Computed values

| crystal | space group | system | method | valence band maximum below the vacuum level [eV] | expt. |
|---|---|---|---|---|---|
| rutile TiO2 | P42/mnm | (100) surface, 11.5 Å film | RPBE | 7.5 | TiO2 (P42/mnm): ionisation energy 8.2 eV ((110) face) |
| 1T-SnSe2 | P-3m1 | sheet, 5 layers | DFT (LDA) | 5.8 | - |